Simulation summary

crystal & symmetry & functional & remark & result & lab value \\
\hline
cubic CaPdH & #198 & DFT-PBEsol & - & cell volume per atom 14.8 Å3/atom & - \\
orthorhombic Cs2TeSeS & Pnma & r2SCAN+rVV10 & - & net magnetization 0.00 Bohr magnetons per atom & - \\
tetragonal ZrSiTe & #129 & DFT-r2SCAN & - & cell volume per atom 23.3 Å3/atom & volume = 21.58 Å³/atom (diffraction) \\
HgCdO2 & C2/m & r2SCAN+D4 & - & ρ$_{calc}$ 9.29 g cm⁻³; energy relative to competing phases -15 meV per atom & - \\
tetragonal Zn$_{4}$PdO$_{5}$ & #131 & DFT-r2SCAN & - & ρ$_{calc}$ 6.21 g cm⁻³; atomisation energy per atom 3.81 eV per atom & - \\
cubic IrAsTe & #198 & r2SCAN+D4 & - & ρ$_{calc}$ 11.10 g cm⁻³; energy relative to competing phases -63 meV per atom & IrAsTe (pyrite type, Pa-3): density = 11.19 g/cm³ (298 K, X-ray density) \\
HfTaNb4 & P-3m1 & DFT-r2SCAN & - & ρ$_{calc}$ 10.86 g cm⁻³; energy relative to competing phases 39 meV per atom; density of states at the Fermi energy 1.31 per eV per atom & - \\
cotunnite-type SnCl$_{2}$ & #62 & rev-vdW-DF2 & - & cell volume per atom 26.8 Å3/atom & volume = 26.49 Å³/atom (diffraction) \\
monoclinic SbBO$_{3}$ & #14 & DFT-r2SCAN & - & cell volume per atom 14.1 Å3/atom & - \\
orthorhombic ZnBr$_{3}$Cl & #51 & r2SCAN+rVV10 & without LO-TO splitting & highest optical phonon frequency at Γ 254 cm-1 & - \\
cubic spinel Zn2GeO4 & Fd-3m & r2SCAN, averaged at 300 K & - & average hole effective mass 2.31 mₑ & - \\
tetragonal CaRh$_{2}$Be$_{2}$ & #139 & DFT-r2SCAN & - & cell volume per atom 14.8 Å3/atom & - \\